Simulation summary

monoclinic NbTiV2O8 in Pm by RPBE => net magnetic moment μ 0.25 μB per atom
anatase-type SnO2 by DFT-PBE => volume per atom 14.2 Å^3/atom [expt.: SnO2 (P42/mnm): volume 11.91 Å³/atom (diffraction)]
TaS2, sheet by SevenNet-l3i5 (machine-learned potential) (remark: without LO-TO splitting) => highest Γ-point phonon frequency 349 1/cm
HfSeTe, sheet, +3% biaxial strain in its plane by DFT-r2SCAN => average in-plane stress σ_2D (+ tensile, − compressive) 2.135 N/m
orthorhombic WMoIrCoCu4 in Amm2 by DFT-r2SCAN => average DOS within approximately ±0.2 eV of the Fermi level 0.879 states/eV per atom
cubic BaMg4La in F-43m by DFT-PBEsol => volume per atom 29.6 Å^3/atom
tetragonal BeCdSi2P4 in I-4 by PET-OMat-S (machine-learned potential) => minimum optical phonon frequency ω_min at the Γ point (imaginary modes negative) 103.0 1/cm
B2 MnZn in Pm-3m by DFT-PBE => average DOS within approximately ±0.4 eV of the Fermi level 0.597 states/eV per atom, highest spin moment of any atom 3.342 μB [expt.: Mn0.50Zn0.50 (alloy, β1, CsCl type, Pm-3m): ordered moment 3.4 μB (for Mn, canted, total Mn moment, neutron diffraction)]
MgCdZn2O4 in P3m1 by PBE0@PBE => calculated bandgap energy 2.68 eV
monoclinic Ru2SnSeS2 in Pc by DFT-PBEsol => shortest S–neighbor distance in the first coordination shell 2.255 Å, distance from S to its farthest first-shell neighbor 2.541 Å
rhombohedral In3B2N5 in R3m by DFT-PBE => mass per unit volume 6.077 g/cm3, mean nearest-neighbour (NN) spacing 1.806 Å, lattice parameter a 3.212 Å, cell length c 40.02 Å, average nearest-neighbor distance at the 4-coordinate B site 1.810 Å
cubic La3Mg in Pm-3m by MACE-MPA-0 (machine-learned potential) => ΔH_f -0.02 eV atom⁻¹